* Bi2In2Se5 (P-3m1, trigonal): r2SCAN+rVV10 (remark: has imaginary modes; without LO-TO splitting) top zone-centre optical mode 174 cm^-1
* doubly ordered perovskite NaYNiWO6: r2SCAN+U (remark: without LO-TO splitting) top zone-centre optical mode 860 cm^-1
* TbFe2B2 (I4/mmm): r2SCAN (remark: without LO-TO splitting) top zone-centre optical mode 541 cm^-1
* Ag2ZrF6 (P4_2/mnm, tetragonal): r2SCAN (remark: has imaginary modes; without LO-TO splitting) top zone-centre optical mode 577 cm^-1
* Nd2O2(O2) (C2/m, monoclinic): r2SCAN (remark: without LO-TO splitting) top zone-centre optical mode 864 cm^-1
* scheelite-type potassium pertechnetate: r2SCAN (remark: without LO-TO splitting) top zone-centre optical mode 950 cm^-1
* irarsite (IrAsS) (P2_13, cubic): r2SCAN (remark: without LO-TO splitting) top zone-centre optical mode 393 cm^-1
* AgPO4 (C2/c, monoclinic): r2SCAN (remark: without LO-TO splitting) top zone-centre optical mode 1058 cm^-1
* Sr3CdPtO6 (R-3c, rhombohedral): r2SCAN (remark: without LO-TO splitting) top zone-centre optical mode 594 cm^-1
* RbHoS2 (R-3m, rhombohedral): r2SCAN+rVV10 (remark: without LO-TO splitting) top zone-centre optical mode 283 cm^-1
* AuIrF6 (P-1, triclinic): r2SCAN+rVV10 (remark: without LO-TO splitting) top zone-centre optical mode 609 cm^-1
* CrGeVO6 (P4_2nm, tetragonal): r2SCAN+U (remark: without LO-TO splitting) top zone-centre optical mode 822 cm^-1
* Cs2LiLa(BO3)2 (Pbcm): r2SCAN (remark: without LO-TO splitting) top zone-centre optical mode 1344 cm^-1
* WF5 (C2/c): r2SCAN+U+rVV10 (remark: without LO-TO splitting) top zone-centre optical mode 730 cm^-1 [measured: WF5 (C2/m): highest zone-centre phonon 751 cm⁻¹ (powder, 295 K, ATR infrared spectroscopy)]
* orthorhombic perovskite strontium hafnate (Pnma, orthorhombic): r2SCAN (remark: without LO-TO splitting) top zone-centre optical mode 814 cm^-1
* copper tantalum telluride (P-43m, cubic): r2SCAN+rVV10 (remark: without LO-TO splitting) top zone-centre optical mode 226 cm^-1